Computed values

crystal & space group & method & remark & ΔHf [eV atom⁻¹] & measured \\
\hline
ReSn2S6 & P-3m1 & DFT-LDA & doubtful: it includes the strain energy of another functional's geometry & -0.37 & - \\
NiPt & R-3m & PET-OMat-S (machine-learned potential) & - & -0.07 & NiPt (P4/mmm): formation enthalpy -19 kJ/mol (298 K, calorimetry) \\
TaMo3S8 & Imm2 & vdW-DF-C09 & doubtful: it includes the strain energy of another functional's geometry & -1.22 & - \\
Ba2In2O5 (barium indium oxide) & Ima2 & GGA-PBEsol & - & -2.10 & - \\
In3NPAs & P3m1 & PET-OMAD-S (machine-learned potential) & - & 0.04 & - \\
Y4Sc3GaN8 & P2/m & PET-OMat-S (machine-learned potential) & - & -1.56 & - \\
Co3Rh & R-3m & GGA-PBE & - & 0.07 & - \\
Pb4Te3S & Cmmm & PET-OMAD-S (machine-learned potential) & - & -0.22 & - \\
Sn6SbAs3 & R-3m & r2SCAN+D3(BJ) & - & 0.27 & - \\
Ti2NbCN2 & Immm & PET-MAD-S 1.6 (machine-learned potential) & - & -1.49 & - \\
LaAgOTe & P3m1 & SevenNet-l3i5+D3(BJ) (machine-learned potential) & - & -1.53 & - \\
vacancy-ordered double perovskite rubidium hexabromostannate(IV) & - & PBEsol+D3 & - & -1.64 & - \\
BaTiS3 (barium titanium trisulfide) & P63/mmc & GGA-PBEsol & - & -1.74 & - \\
TiPtS2Se2 & P2/m & r2SCAN+D3(BJ)-ATM & - & -0.90 & - \\
B2AsSb & R3m & GGA-PBE & doubtful: it includes the strain energy of another functional's geometry & 0.24 & - \\
NbCo2Cu & P3m1 & GGA-PBE & doubtful: it includes the strain energy of another functional's geometry & 0.23 & - \\
HfNb2N3 & P2/m & AM05 & doubtful: it includes the strain energy of another functional's geometry & -1.33 & - \\
YIn2N3 & P-3m1 & revPBE & - & -0.42 & - \\
MoPtS4 & P-6m2 & PBE+D3(BJ) & - & -0.39 & - \\
CaHfAg2Sn4 & P4/mmm & GGA-PBE & doubtful: it includes the strain energy of another functional's geometry & -0.22 & - \\
GaTe (gallium(II) telluride) & F-43m & DFT-LDA & doubtful: it includes the strain energy of another functional's geometry & 0.05 & GaTe (C2/m): formation enthalpy -78 kJ/mol (298 K, calorimetry) \\
rutile stannic oxide & P42/mnm & r2SCAN meta-GGA & doubtful: it includes the strain energy of another functional's geometry & -1.94 & formation enthalpy -138.8 kcal/mol, or -2.006 eV/atom (rutile) \\
TbCoAs & P63/mmc & GGA-PBE & - & -0.85 & - \\
Ca4SbB3O10 & Cm & PBE+D4 & doubtful: it includes the strain energy of another functional's geometry & -2.73 & - \\